Computed values

formula & space group & method & remark & result & observed \\
\hline
Hf2InC MAX phase & P63/mmc & r2SCAN & - & free-carrier plasma energy without interband screening 4.20 eV; minimum principal-axis bare plasma energy ħω_p,min 2.05 eV; lowest-energy plasmon 15.52 eV; solar absorptance α$_{s}$ (opaque) 48 %; visible transmittance T$_{vis}$ at a film thickness of 10 nm 27 %; hyperbolic bandwidth 0.00 eV & - \\
Sr$_{2}$Pd$_{4}$Ga$_{3}$Bi & P-4m2 & r2SCAN & - & C$_{11}$ 114 GPa; C$_{12}$ 57.1 GPa; C$_{13}$ 74.7 GPa; C$_{33}$ 108 GPa; C$_{44}$ 24.7 GPa; C$_{66}$ 15.8 GPa & - \\
Cs$_{2}$Ag$_{2}$ZrSe$_{4}$ & C222 & r2SCAN+rVV10 & - & energy separation between the two highest valence bands 0.09 eV & - \\
GdBiO2S & P3m1 & r2SCAN & - & volume per atom 17.8 Å^3/atom & - \\
CsPr(CO$_{3}$)$_{2}$ & P-1 & r2SCAN & - & volume per atom 15.1 Å^3/atom & volume = 14.95 Å³/atom (diffraction) \\
Ni$_{6}$In$_{2}$AlSn$_{3}$ & Pmm2 & r2SCAN & - & ε$_{2}$^inter(0.5 eV) 43; ε$_{2}$^inter(0.75 eV) 35; ε$_{2}$^inter(1 eV) 29; ε$_{2}$^inter(1.25 eV) 32; ε$_{2}$^inter(1.5 eV) 24; ε$_{2}$^inter(2 eV) 11 & - \\
CoSbSe & P2$_{1}$3 & r2SCAN & - & volume per atom 18.1 Å^3/atom & - \\
La$_{5}$InSe$_{8}$ & I-4 & r2SCAN+rVV10 & - & m*$_{DOS}$ (electrons) 0.82 m_0; CB effective density of states at room temperature 1.9e+19 per cm³; energy separation to the next conduction band 0.20 eV; hole mass 0.76 m_0; density-of-states mass m$_{d}$* for holes 1.2 m_0; effective density of states in the valence band at room temperature 3.2e+19 per cm³ & - \\
Fe$_{2}$RuI$_{8}$ & C2/m & HSE06 & - & magnitude of the largest Fe magnetic moment within atomic spheres 3.81 Bohr magnetons; magnitude of the largest Ru magnetic moment within atomic spheres 0.29 Bohr magnetons; magnitude of the largest I magnetic moment within atomic spheres 0.13 Bohr magnetons & - \\
KAuBr$_{4}$ & P2$_{1}$/c & r2SCAN+rVV10 & - & ratio of bulk to shear moduli (K/G) 2.60; v$_{l}$ 2.19 km s⁻¹; sound velocity v$_{T}$ (shear mode) 1.11 km s⁻¹; average sound velocity 1.24 km s⁻¹; Debye temperature 117 K; minimum lattice contribution to the thermal conductivity 0.25 W/(m·K) & - \\
CaY$_{3}$Ni$_{8}$ & R3m & r2SCAN & - & volume per atom 15.0 Å^3/atom & - \\
C20H14SSe & P-1 & r2SCAN+rVV10 shifted to the HSE06 gap & - & refractive index at 589 nm for light polarized at 26° to b 1.86; principal index of refraction at λ = 589 nm with vibration direction 36° from c 1.92; refractive index for 589 nm light polarised at an angle of 51° to the a-axis 2.03 & - \\
Cs2EuMgSb2 & P-4m2 & r2SCAN+rVV10 & - & closest Eu–Sb contact distance 3.11 Å; closest Mg–Sb contact distance 3.11 Å; closest Cs–Sb contact distance 3.96 Å & - \\
Ba2NiC2 & P-3m1 & r2SCAN & - & volume per atom 22.8 Å^3/atom & - \\
IrGaB & Cmcm & r2SCAN & - & Ir 5d orbital occupancy per atom 7.8; Ir 5d-band center vs. E$_{F}$ (occupied states) -4.23 eV; Ga 4s orbital occupancy per atom 1.1; Ga 4s-band center vs. E$_{F}$ (occupied states) -6.80 eV; Ga 4p orbital occupancy per atom 2.1; Ga 4p-band center vs. E$_{F}$ (occupied states) -4.25 eV & - \\
CaAg3Al2 & Cmmm & r2SCAN & metallic, and in good metals electrons carry most of the heat & carrier thermal conductivity at room temperature according to the Wiedemann–Franz law 63 W/(m·K); ratio of bulk to shear moduli (K/G) 1.93; v$_{l}$ 4.77 km s⁻¹; sound velocity v$_{T}$ (shear mode) 2.64 km s⁻¹; average sound velocity 2.94 km s⁻¹; Debye temperature 326 K; minimum lattice contribution to the thermal conductivity 0.77 W/(m·K) & - \\